DFT results

PBEsol+SOC predicts that VCdO3 (Cmcm) has a largest on-site spin moment of 0.973 μB and a largest orbital moment magnitude on any atom of 0.025 μB.
LDA gives L10 IrTa (+1.5% uniaxial strain along [100]) a V/N of 15.4 Å³ per atom. When unstrained IrTa (Pmma) is measured, the volume is 15.47 Å³/atom (diffraction).
PET-OMAD-S (machine-learned potential) gives SnHgCuAuS4 (I-4) a min. optical phonon freq. at Γ (imag. as negative) of -34.44 1/cm.
PBE0 predicts that AlBAs2 (R3m) has a theoretical E_gap of 2.04 eV.
HSE06 gives Sr3OS2 (P-3m1) a theoretical E_gap of 3.46 eV.
r²SCAN predicts that Mg3GeS4 (I-42m) (on the lattice of Mg3GeSe4) has a theoretical E_gap of 1.96 eV.
HISS+SOC predicts that ZnMg5Te6 (P-31m) (+1% uniaxial strain along [0001]) has a V/N of 25.8 Å³ per atom.
HSE06 gives Hg4ZnMgSe4Te2 (Cm) (remark: doubtful: it includes the strain energy of another functional's geometry) a mixing energy relative to MgZn5Se4Te2 and MgHg5Se4Te2 in the P31m structure of -0.930 meV per atom.
GGA-PBEsol predicts that CuRhMo2 (Pmmm) has a V/N of 13.8 Å³ per atom.
PET-MAD-S 1.6 (machine-learned potential) gives Ti2HfScP2 (I4mm) a C44 of 87.51 GPa, a Poisson's ratio (Voigt–Reuss–Hill average) of 0.252, a longitudinal wave velocity of the polycrystalline aggregate of 5.981 km/s, a speed of sound (shear waves, polycrystal) of 3.443 km/s and a ΘD (elastic) of 450.6 K.
r2SCAN+rVV10 gives NiCaC2 (Amm2) a theoretical E_gap of 0.00 eV.
r²SCAN predicts that MgBa2F6 (I4/mmm) (+1.5% biaxial strain in the (001) plane, other dimensions held) has an ε(0) of 15.4.
PBE0-1/3 gives ZnCdMg2O4 (I-42m) (+2.4% biaxial strain in the (001) plane) a theoretical E_gap of 4.45 eV.
OFR2 gives HgPb3STe3 (R3m) a theoretical E_gap of 0.58 eV.
r²SCAN gives FeC2N2Se2 (C2/m) (remark: not the ground state; doubtful: it includes the strain energy of another functional's geometry) a formation energy of 0.20 eV per atom.
r2SCAN+D3(BJ) gives In2O2ClBr (Pmm2) a unit-cell parameter a of 3.585 angstrom, a b-axis lattice constant of 4.069 angstrom, a lattice parameter c of 8.408 angstrom, a ρ of 5.104 g cm⁻³, a mean nearest-neighbour distance of 2.288 angstrom and a mean interatomic distance between indium and its 4 nearest neighbouring atoms of 2.187 angstrom.
r²SCAN predicts that HfSrP2O8 (P-3m1) has a hole effective mass (harmonic mean over directions) of 2.125 m_0.
r2SCAN+SOC predicts that In2B3P2Sb3 (Imm2) (remark: doubtful) has an average DOS within approximately ±0.2 eV of the Fermi level of 0.154 states/eV per atom.
r2SCAN+D3(BJ)-ATM predicts that Ca2La4SrBaO10 (I422) has a me* of 0.78 m_0.
GGA-PBEsol gives SnCdAg2Te4 (I-42m) a min. optical phonon freq. at Γ (imag. as negative) of 28.20 1/cm.
PET-OMat-S+D3(BJ) (machine-learned potential) gives In2Bi2Sr3BaS10 (Cm) a V/N of 25.2 Å³ per atom.
HSE12s+SOC predicts that Pd2CaSrSi2 (P4mm) has a theoretical E_gap of 0.00 eV.
vdW-DF-cx gives Fe5Mo (C2/m) (on the lattice of MoCr5) an average DOS within approximately ±0.2 eV of the Fermi level of 0.750 states/eV per atom, an electron spin polarization in an energy window around EF of 15.28 % and a largest on-site spin moment of 2.282 μB.
r²SCAN gives MgTaPt2 (Pmm2) a unit-cell parameter a of 2.806 angstrom, a b-axis lattice constant of 4.724 angstrom, a lattice parameter c of 4.858 angstrom, a ρ of 15.36 g cm⁻³ and a mean nearest-neighbour distance of 2.755 angstrom.
rev-vdW-DF2 predicts that In4AsN3 (Pm-3m) has a V/N of 15.8 Å³ per atom.
GGA-PBEsol gives Ca3PI3 (Pmm2) a me* of 0.68 m_0.
HSE12 predicts that HgAg2Se4 (I41/a) has a theoretical E_gap of 0.58 eV.
GGA-PBEsol predicts that AlIn3P4 (I-42m) (-2.4% biaxial strain in the (100) plane, other dimensions held) (remark: without LO-TO splitting) has a highest Γ-point phonon frequency of 444 1/cm.
LDA predicts that ZnGeO3 (Amm2) has a V/N of 13.7 Å³ per atom.
MACE-MPA-0 (machine-learned potential) gives Ru2Ga3 (I4/mmm) (-0.75% uniaxial strain along [100]) a V/N of 14.2 Å³ per atom.
HSE06 predicts that Ti2Ru2CN (Pm) (remark: doubtful: it includes the strain energy of another functional's geometry) has a formation energy of -0.63 eV per atom.
r²SCAN predicts that Rb3KCsF5 (Cm) has a mean interatomic distance between rubidium and its 6 nearest neighbouring atoms of 2.825 angstrom and a mean interatomic distance between potassium and its 6 nearest neighbouring atoms of 2.731 angstrom.